Calculated properties

orthorhombic stannous tungstate | r²SCAN | bulk modulus: 82 GPa; vs experimental value: bulk modulus = 73.6 GPa (synchrotron powder XRD in a diamond-anvil cell)
NaCa3Mg8P7S [P3m1] | HSE06 | calculated band gap: 0.9 eV
GeSi2N4 [Cc] | r²SCAN | magnetic moment: 0.0 μB per atom
CdAu₂SnS₄ [P4̄2c] | r²SCAN | volume: 26 Å³ per atom
trimagnesium diantimonide (Mg₃Sb₂) [P2/m] | r²SCAN | volume: 28 Å³ per atom; vs experimental value: Mg3Sb2 (P-3m1): volume = 26.18 Å³/atom (diffraction)
YSc2Au6 [Immm] | r²SCAN | bulk modulus: 123 GPa
MgZnSe₂ [Pmn2₁] | a photodiode's simulation (drift-diffusion, with HSE06's gap and AMSET on r2SCAN's bands) | photodiode bandwidth: 10.51 GHz | bandwidth-efficiency product: 10.51 GHz | saturation current density: 427.3 A/cm² | quantum efficiency at 248 nm: 100 %
Ti3Cu2O [P4132] | r²SCAN (remark: the magnetic order is undecided) | magnetic moment: 0.0 μB per atom
beryllium telluride (BeTe) [P4₂/mnm] | r²SCAN | volume: 24 Å³ per atom
Pb₂HfSe₄ [Pbam], temperature: 300 | r2SCAN+rVV10 | lattice thermal conductivity along c at 300 K by the Boltzmann equation in r2SCAN: 1.35 W/(m K)
TiW [Cmmm], (110) slab | r²SCAN | surface energy: 2.8 J/m²
ZrSiTe [P4/nmm] | r2SCAN+D4 | density: 6.05 g/cm³ | energy above competing phases: -41 meV/atom | states at Fermi level: 0.22 per eV per atom; vs experimental value: density = 6.309 g/cm³ (tetragonal, X-ray density from lattice parameters)
gallium(II) selenide (GaSe) [P3̄m1] | vdW-DF-cx | calculated band gap: 0.6 eV; vs experimental value: GaSe (phase not stated): band gap = 2.02 eV
K3InP2 [Ibam] | r2SCAN+rVV10 | magnetic moment: 0.0 μB per atom
Cs2TlGaTe4 [C2/c] | r²SCAN | density: 5.05 g/cm³ | energy above competing phases: 5 meV/atom | cohesive energy: 2.73 eV/atom
half-Heusler YNiBi, (210) slab, without spin polarization | r²SCAN | surface energy: 1.3 J/m²
Sn₂GeOsS₄ [P1] | r²SCAN | bulk modulus: 71 GPa
ZnAl₂SnSb₄ [I4̄2m], (102) slab | r²SCAN | surface energy: 0.6 J/m²
KLi2Ba3Ag2Po2Te6 [Cmm2] | r2SCAN+rVV10 | density: 6.17 g/cm³ | energy above competing phases: 13 meV/atom | cohesive energy: 3.49 eV/atom | states at Fermi level: 0.10 per eV per atom
BaMgCdSb2 [Pnma], temperature: 300 | Boltzmann equation in r2SCAN | mean lattice thermal conductivity at 300 K by the Boltzmann equation in r2SCAN: 0.85 W/(m K) | lattice thermal conductivity in its worst direction at 300 K by the Boltzmann equation in r2SCAN: 0.59 W/(m K) | ratio of the best direction's lattice thermal conductivity to the worst's at 300 K by the Boltzmann equation in r2SCAN: 2.12 | mean width of the phonons, as a share of their frequency, at 300 K by the Boltzmann equation in r2SCAN: 2.55 % | share of the lattice thermal conductivity that is tunnelling between modes at 300 K by the Boltzmann equation in r2SCAN: 13.28 %
LiZr₂RhIrCuSn₂ [R3m], temperature: 600, bands: hse06, carriers: holes, doping: 19 | strained cells' levels (r2SCAN, without spin-orbit coupling) | holes' deformation potential: 1.5 eV
HoCuO3 [Pbcm] | r2SCAN+U | formation energy: -2.4 eV per atom
Sr₁₈NiTi₆Si₂O₃₆ [Fmmm] | r²SCAN | electronic permittivity: 4.70 | lowest optical vibration at Γ: -210 cm⁻¹ | highest vibration at Γ, with the longitudinal shift: 846 cm⁻¹
cubic dizirconium carbide | PBEsol | phonon-limited resistivity at 300 K along the best direction: 16.10 μΩ cm | ratio of the highest to the lowest resistivity by direction: 1.00 | phonon-limited resistivity at 77 K by Ziman's formula: 1.61 μΩ cm | rise of the phonon-limited resistivity with temperature at 300 K: 0.424 % per K | Drude lifetime of the electrons at 300 K: 32.9 fs | plasma energy in PBEsol: 3.04 eV
Ga₂AlN₃ [P3m1], temperature: 300 | Boltzmann equation in PET-MAD, on a structure that the potential relaxed and DFT didn't | share of the heat-carrying phonons' scattering that is by four-phonon collisions at 300 K by the Boltzmann equation in a learned potential: 3.2 % | free path beyond which half of the heat is carried at 300 K by the Boltzmann equation in a learned potential: 191.9 nm | lattice thermal conductivity along a at 300 K by the Boltzmann equation in a learned potential: 141.31 W/(m K) | lattice thermal conductivity along b at 300 K by the Boltzmann equation in a learned potential: 141.31 W/(m K) | lattice thermal conductivity along c at 300 K by the Boltzmann equation in a learned potential: 80.70 W/(m K)
Ni₅Ti₃O₁₂ [R3̄] | r2SCAN+U | formation energy: -2.1 eV per atom
tungsten disulphide (WS₂) [P31m], (0001) slab | r2SCAN+rVV10 | surface energy: 0.2 J/m²
Nb₂InN [P6₃/mmc] | r²SCAN | shear modulus: 73 GPa | Young's modulus: 191 GPa
LiSc₃S₄ [R3̄m] | r2SCAN+rVV10 | bulk modulus: 78 GPa
molybdic oxide (MoO₃) [I23] | HSE06 | calculated band gap: 2.8 eV; vs experimental value: MoO3 (orthorhombic alpha-MoO3, Pnma): band gap = 3.2 eV
La₂SbTe [R3̄m] | r2SCAN+rVV10 | volume: 34 Å³ per atom
Hf₅Ir₃B [P6₃/mcm] | PBEsol | calculated band gap: 0.0 eV